Calculated properties

L12 TaCo3 (Pm-3m) (+1.6% biaxial strain in the (111) plane) was studied in HSE06 (remark: without LO-TO splitting), where its highest zone-center phonon frequency equals 303 cm-1.

Mg2CuGaSe4 (I-42m, No. 121) (+2.4% [110] uniaxial strain) was studied in HISS+SOC, where its theoretical band gap equals 2.56 eV.

Ba2ZrSnO6 (Fm-3m, No. 225) (P = 1.5 GPa) was studied in HSE06, where its theoretical smallest direct gap equals 6.035 eV. As measured, BaZr0.5Sn0.5O3 (alloy, Pm-3m) at ambient pressure has a band gap of 4.2 eV (UV-vis diffuse reflectance at room temperature).

ZrGa2Al (P4/mmm, No. 123) was studied in MS-B86bl, where its density of states within about 0.2 eV of the Fermi level equals 0.460 states/eV per atom.

Within HSE06, Ga2NP (R3m) is found to have a volume of 15.6 Å³/atom.

InF (I4/mmm, No. 139) was studied in rVV10, where its volume equals 23.6 Å³/atom.

MgCuZn2 (Cmmm, No. 65) was studied in r2SCAN+D4, where its density of states within about 0.2 eV of the Fermi level equals 0.292 states/eV per atom and its mean Fermi velocity equals 11.39 10⁵ m/s.

ordered ScSb0.2P0.8 (Immm, No. 71) (at the lattice parameters of Y5SbP4) was studied in MACE-MPA-0 (machine-learned potential) (remark: without LO-TO splitting), where its highest zone-center phonon frequency equals 264 cm-1.

Within PET-MAD-S 1.6 (machine-learned potential), Y5LaN6 (C2/m, No. 12) is found to have a shear modulus (Hill average) of 107.5 GPa, a Young's modulus (Hill average) of 258.0 GPa, a Poisson's ratio (Hill average) of 0.200, a longitudinal speed of sound in a polycrystal of 6.896 km/s, a transverse speed of sound in a polycrystal of 4.224 km/s and an elastic Debye temperature of 558.8 K.

Sc6Ga2N (Fm-3m) was studied in PBEsol, where its volume equals 18.3 Å³/atom.

Within rVV10, HgSbS3 (Cmc21, No. 36) (at the lattice parameters of InSbS3) (remark: doubtful: differences from other cells or methods may come from unequal k-meshes, smearings or other settings; without LO-TO splitting) is found to have a highest zone-center phonon frequency of 303 cm-1.

BaIrNiCu (R3m, No. 160) (+1.6% (0001) biaxial strain) was studied in HSE06, where its lowest optical phonon at the zone centre (negative if imaginary) equals 42.38 cm⁻¹.

Within HSE06, CdHg2ZnTe2S2 (Cm) is found to have a formation energy of -0.44 eV/atom.

Within HSE06, ordered CsBa0.25Sr0.75As0.5Sb0.5 (Fmm2, No. 42) is found to have a theoretical band gap of 1.59 eV.

Within PBEsol, GaAlPBi (P3m1, No. 156) is found to have an elastic constant C44 of 21.98 GPa, a Poisson's ratio (Hill average) of 0.305, a longitudinal speed of sound in a polycrystal of 4.079 km/s, a transverse speed of sound in a polycrystal of 2.159 km/s and an elastic Debye temperature of 244.3 K.

Within rVV10, alpha-Bi2SeO5 (remark: without LO-TO splitting) is found to have a highest zone-center phonon frequency of 744 cm-1.

Co3CuN (Pm-3m, No. 221) was studied in PBEsol, where its formation energy equals -0.02 eV/atom.

Within rigid-ion Morse (force field), Sc4SnO8 (C2/m, No. 12) (remark: doubtful: it relaxed to a cell whose proportions differ from the given one's by over 8%) is found to have a volume of 13.7 Å³/atom.

Within HISS, NiC2N2SeS (Cm, No. 8) is found to have a theoretical band gap of 3.01 eV.

La3Bi2Te (Immm, No. 71) was studied in r2SCAN, where its formation energy equals -1.52 eV/atom.

Within LDA, BaCa2O3 (Immm, No. 71) is found to have a formation energy of -3.12 eV/atom.

Na2LiRhH6 (P-3m1, No. 164) (-1.6% (0001) biaxial strain) was studied in RS-DDH, where its theoretical smallest direct gap equals 5.486 eV.

Within PBEsol, FeAl (Cmcm, No. 63) is found to have a net magnetic moment of 0.78 μB/atom.

alpha-SnS (-1% (100) biaxial strain) was studied in PBEsol (remark: doubtful: it relaxed to a cell whose proportions differ from the given one's by over 8%; without LO-TO splitting), where its highest zone-center phonon frequency equals 273 cm-1.